sodium cyanate [R3m, No. 160] by r2SCAN meta-GGA → formation enthalpy -1.0 eV/atom [expt.: formation enthalpy = -405 kJ/mol (298.15 K, critically evaluated thermochemical data)]
spinel magnesium indium sulfide by HSE06 with spin-orbit coupling where it matters, over all directions → effective mass of electrons 0.39 m₀
barylite-1O (Be$_2$BaSi$_2$O$_7$) by HSE06 hybrid DFT → computed electronic band gap 7.6 eV
Ni$_{12}$Y$_2$P$_7$ [P$\bar{6}$, No. 174] by r2SCAN meta-GGA → computed electronic band gap 0.0 eV
ZrLa$_4$ON$_4$ [R$\bar{3}$m, No. 166], non-spin-polarized by r2SCAN meta-GGA → formation enthalpy -1.9 eV/atom
AlScAg$_2$O$_4$ [P$\bar{3}$m1, No. 164] by HSE06 hybrid DFT → computed smallest valence-to-conduction band separation at the same k-point 3.96 eV, calculated density 5.87 g/cm³, E$_{hull}$ (compound itself excluded from the hull) 68 meV/atom
NaCs$_3$S$_2$ [Ibam, No. 72] by r2SCAN+rVV10 → modulus of rigidity (G) 7 GPa, elastic modulus (E) 19 GPa
Zr$_5$Ge$_3$ [P6$_3$/mcm, No. 193] by r2SCAN meta-GGA → line resistivity at 8 nm linewidth and 300 K (square cross-section, r2SCAN with any spin-orbit coupling correction) 34.7 micro-ohm cm, electron mean free time in the Drude model at 300 K 14.9 fs, electrical resistivity due to phonon scattering at 77 K in the Ziman approximation, using r2SCAN with any correction for spin-orbit interaction 6.24 micro-ohm cm, Drude plasma frequency calculated with r2SCAN 2.79 eV, temperature coefficient of the phonon-limited resistivity at 300 K (r2SCAN, with any spin-orbit correction) 0.365 % per K, resistivity anisotropy ρ$_{max}$/ρ$_{min}$ (r2SCAN, with any spin-orbit correction) 2.28